compound & space group & system & functional & remark & maximum zone-center phonon frequency (no LO-TO splitting) [cm-1] & measured \\
\hline
Pd$_7$Cd & Fm$\bar{3}$m & - & DFT-PBEsol & without LO-TO splitting & 229 & - \\
TaRuCo$_2$ & P4/mmm & - & DFT-r2SCAN & without LO-TO splitting & 244 & - \\
delafossite CuMnO$_2$ & R$\bar{3}$m & - & SevenNet-0 (machine-learned potential) & without LO-TO splitting & 585 & CuMnO2 (C2/m): highest zone-centre phonon 688.7 cm⁻¹ (powder, Raman scattering) \\
Ca$_2$CdAsSb & Cmc2$_1$ & - & PET-OMat-S (machine-learned potential) & without LO-TO splitting & 208 & - \\
Nb$_3$WMo$_4$ & P4/mmm & - & DFT-PBEsol & without LO-TO splitting & 259 & - \\
Zn$_4$NiAgGa$_2$ & P4/mmm & - & SevenNet-l3i5 (machine-learned potential) & without LO-TO splitting & 222 & - \\
SnMoS$_4$ & Cm & - & r2SCAN+rVV10 & without LO-TO splitting & 434 & - \\
MnFe$_3$Co$_3$ & Fmm2 & - & DFT-PBEsol & without LO-TO splitting & 314 & - \\
Ge4SnS4Te & R3m & - & MACE-MPA-0 (machine-learned potential) & doubtful: it relaxed to a cell whose proportions differ from the given one's by over 8%; without LO-TO splitting & 253 & - \\
wolframite indium orthotantalate & - & -2% uniaxial strain along [100] & DFT-PBEsol & without LO-TO splitting & 810 & unstrained InTaO4 (P2/c): highest zone-centre phonon 829 cm⁻¹ (powder, Raman scattering) \\
Rb$_2$InBiCl$_6$ & R3 & - & MACE-MPA-0 (machine-learned potential) & without LO-TO splitting & 235 & - \\
RuAgCo & P3m1 & - & PET-OMat-S (machine-learned potential) & without LO-TO splitting & 273 & - \\